## NiAl (#166), Au_Ni center, +1.6% equibiaxial strain in (0001) ∥ cubic {111}, replacing 1 in every 16
DFT-PBE results
a: 2.775 angstrom
c lattice constant: 11.76 angstrom
average distance from the impurity site to the 12 nearest atoms: 2.717 angstrom
relative change in volume per atom: 1.111 %

## Cd₃SSeTe (#156)
DFT-PBE results
a: 4.417 angstrom
c lattice constant: 10.85 angstrom

## ordered Mg₀.₄Zn₀.₆O (#44), N_O center (next to 3 Mg and 1 Zn), with 20% nitrogen
DFT-r2SCAN results
a: 3.187 angstrom
lattice parameter b: 16.05 angstrom
c lattice constant: 4.722 angstrom
average distance from the impurity site to the 4 nearest atoms: 2.031 angstrom
relative change in volume per atom: 2.005 %

## In2NAs (P3m1), Cd substituting for In (site 3 of 6), 16.7% Cd
DFT-PBEsol results
a: 3.834 angstrom
c lattice constant: 19.94 angstrom
average distance from the impurity site to the 4 nearest atoms: 2.277 angstrom
relative change in volume per atom: -0.377 %

## CaBi₂ (#63)
DFT-r2SCAN results
a: 4.778 angstrom
lattice parameter b: 17.34 angstrom
c lattice constant: 4.530 angstrom
density ρ: 8.108 g cm⁻³
avg. NN distance rNN: 3.272 angstrom
shortest interatomic distance: 3.155 angstrom
experiment: a = 4.696, b = 17.081, c = 4.611 Å (orthorhombic ZrSi2 type, 300 K, powder XRD, on the paper's own axes)

## InSe (R3m)
PBE+D3(BJ) results
a: 4.025 angstrom
c lattice constant: 24.82 angstrom
density ρ: 5.543 g cm⁻³
avg. NN distance rNN: 2.655 angstrom
average spacing between adjacent layers: 8.275 angstrom
experiment: a = 4 Å (rhombohedral, X-ray diffraction), density 5.59 g/cm³ (rhombohedral)

## Heusler VCo₂Al
DFT-r2SCAN results
a: 5.720 angstrom
experiment: a = 5.772 Å (L2_1)

## ordered Zr₀.₂₅Ti₀.₇₅Si₀.₇₅Ge₀.₂₅ (#6)
DFT-PBEsol results
a: 5.078 angstrom
lattice parameter b: 3.685 angstrom
c lattice constant: 6.639 angstrom

## ordered Ge₁.₅Si₁.₅C (#160), Sb_Si center (next to 3 C and 1 Si), sublattice concentration 1/12
DFT-PBE results
a: 3.622 angstrom
c lattice constant: 35.86 angstrom
average distance from the impurity site to the 4 nearest atoms: 2.458 angstrom
relative change in volume per atom: 3.590 %

## ZrSnS4 (P3m1), Sb substituting for S (site 3 of 4), 25% Sb
PBE+D3(BJ) results
a: 3.601 angstrom
c lattice constant: 12.46 angstrom
average distance from the impurity site to the 3 nearest atoms: 3.059 angstrom
relative change in volume per atom: 4.344 %

## Fe (#225)
DFT-PBEsol results
remark: doubtful
a: 3.403 angstrom
experiment: a = 3.59 Å (γ, fcc)

## ordered In₀.₈Ga₀.₂As₀.₄Sb₀.₆ (#8), Zn_In center (site 3 of 4), sublattice concentration 1/12
DFT-r2SCAN results
a: 14.63 angstrom
lattice parameter b: 4.398 angstrom
c lattice constant: 10.87 angstrom
average distance from the impurity site to the 4 nearest atoms: 2.590 angstrom
relative change in volume per atom: -2.224 %